1. hexagonal WMo6Be6B8 (tungsten molybdenum beryllium boride) in P63/m, #176: r²SCAN bulk elastic modulus 273 GPa
2. orthorhombic InAlN2 (indium aluminum nitride) in Pmc21, #26: r²SCAN bulk elastic modulus 172 GPa
3. MoB-type WB: GGA-PBEsol bulk elastic modulus 362 GPa; vs experiment: bulk modulus = 381 GPa (powder, radial X-ray diffraction in a diamond anvil cell to 36 GPa)
4. orthorhombic Be3SiPS2Cl3 in C222, #21: r2SCAN+rVV10 bulk elastic modulus 35 GPa
5. orthorhombic Ba2TaP3 (barium tantalum phosphide) in Cmcm, #63: r²SCAN bulk elastic modulus 52 GPa
6. hexagonal GaHoPO in P63/mmc, #194: r²SCAN bulk elastic modulus 107 GPa
7. monoclinic Ta2Sm2O7Cl2 in C2/m, #12: r²SCAN bulk elastic modulus 142 GPa
8. SrPbCdF6 in P-3m1: r2SCAN+rVV10 bulk elastic modulus 86 GPa